DFT results

We ran HSE on KAgCl3 (R-3c) (+1.6% biaxial strain in the (0001) plane) and found that its calculated energy gap is 0.00 eV. We ran GW (G0W0@PBE) on NaAuH2S2 (Pm) and found that its calculated energy gap is 2.12 eV. We ran GGA-PBEsol on MgSn3S2Se2 (R-3m) and found that its calculated energy gap is 0.00 eV. When C6H8N2O2 (P2_1/c) (+1% biaxial strain in the (010) plane) is calculated with HSE06+D3, the atomic volume is 8.8 Å3/atom. As measured, unstrained C6H8N2O2 (P21/c) has a volume of 9.13 Å³/atom (100 K, diffraction).